Computed values

cotunnite (PbCl2) (Pnma), +0.75% [010]/[100] shear strain / DSH / computed Eg (direct): 5.808 eV [experiment: unstrained PbCl2 (orthorhombic, Pnma): band gap 4.88 eV (298 K)]
wurtzite ZnS (P63mc), -3% biaxial strain in the (11-20) plane / HSE06 / computed Eg (direct): 3.512 eV [experiment: unstrained ZnS (2H, P63mc): band gap 3.91 eV (2 K, gap at Gamma)]
LuHfNO2 (Imma), pressure: 2.5 GPa / GGA-PBEsol / computed Eg (direct): 0.708 eV
Sc2S2Se (R3m) / HSE06+D3(BJ) / computed Eg (direct): 2.854 eV / hole effective mass (harmonic mean over directions): 0.754 m0
SnCd3STe3 (P3m1), -1.6% biaxial strain in the (11-20) plane / HSE06 / computed Eg (direct): 1.884 eV / strain energy: 2.840 meV per atom / mean biaxial stress (tension positive): -0.745 GPa
MgSiO3 (Pbca), +3% shear strain between [010] and [001] / HSE06 / computed Eg (direct): 6.680 eV [experiment: unstrained MgSiO3 (enstatite, Pbca): band gap 8.8 eV (300 K, normal-incidence specular reflectance)]
PbAuF5 (P-1) / HSE06 / computed Eg (direct): 2.320 eV / shear modulus (VRH average): 7.22 GPa / Young's modulus E in the Hill approximation: 17.40 GPa / Poisson's ratio (Voigt–Reuss–Hill average): 0.204 / longitudinal acoustic velocity (polycrystalline average): 1.901 km s⁻¹ / speed of sound (shear waves, polycrystal): 1.159 km s⁻¹
MgLi2SnS4 (P-42m) / GW (G0W0 from r²SCAN) / computed Eg (direct): 3.756 eV
Ba2LaBiO6 (C2/m) / GGA-PBEsol / computed Eg (direct): 2.122 eV [experiment: band gap 1.6 eV (optical absorption)]
CaWO4 (I41/a), +6.75% [110]/[001] shear strain / Hartree-Fock / computed Eg (direct): 13.89 eV
Ca3GeO (Imma), +1.5% uniaxial strain along [010] / HSE06 / computed Eg (direct): 0.548 eV / strain energy: 1.696 meV per atom / stress along the uniaxial loading direction (positive for tension): 1.688 GPa [experiment: Ca3GeO (Imma): optical gap 0.8 eV (from a Tauc plot for a direct gap, at room temperature, by diffuse reflectance, on a pressed powder)]
PbTiAs2O8 (C2/m), +1.5% (010) biaxial strain / MGGAC / computed Eg (direct): 3.249 eV
SrPb2Se3 (Immm) / DD-RSH-CAM / computed Eg (direct): 1.950 eV
Ga2Se2Te (I41md), -1.5% (001) biaxial strain / evGW0@r²SCAN / computed Eg (direct): 3.087 eV
Pb3Be3S2Se4 (Cm), uniaxially strained by +0.75% along [010] / r²SCAN / computed Eg (direct): 1.675 eV
GaNbF8 (Amm2), on the lattice of InNbF8 / GW (G0W0 from PBEsol) / computed Eg (direct): 7.623 eV / median optical transition energy: 14.78 eV
Sr2CuO2I (R-3m) / GW (G0W0 from r²SCAN) / computed Eg (direct): 3.754 eV
Pb4Ga4GeS12 (P-421c), +1.2% biaxial strain in the (001) plane / DD-PBE0 / computed Eg (direct): 3.379 eV [experiment: unstrained Pb4Ga4GeS12 (tetragonal, P-421c): band gap 2.35 eV (approximate)]
Hf3ZrO8 (P-4m2), -3% biaxial strain in the (110) plane, other dimensions held / HSE06@PBE / computed Eg (direct): 6.308 eV
CsCdTlP2 (C2/m), with the lattice vectors of CsCdInP2 / GGA-PBEsol / computed Eg (direct): 0.243 eV
ScSnIO6 (P312) / HSE06 / computed Eg (direct): 2.233 eV / median optical transition energy: 6.639 eV
CsNaZnS2 (C2/c) / r²SCAN0 / computed Eg (direct): 4.542 eV
Lu2Ge2O5 (P-3m1), on the lattice of Sc2Ge2O5 / GGA-PBEsol / computed Eg (direct): 0.861 eV
Pb2AlNbO6 (Fm-3m) / GGA-PBEsol / computed Eg (direct): 2.607 eV